DFT results

Calculations on chalcopyrite MgSiP2 in I-42d (+3% biaxial strain in the (001) plane, other dimensions held) with PBE+D3 yield a computed lowest direct band-gap energy E_dir of 1.431 eV. In experiments on unstrained MgSiP2 (chalcopyrite, I-42d), the band gap is 2.34 eV (UV-vis-NIR transmittance). Calculations on cubic ordered Si0.5Ge0.5O2 in F-43m with MACE-MPA-0 (machine-learned potential) yield a mean atomic volume of 19 Å³ per atom.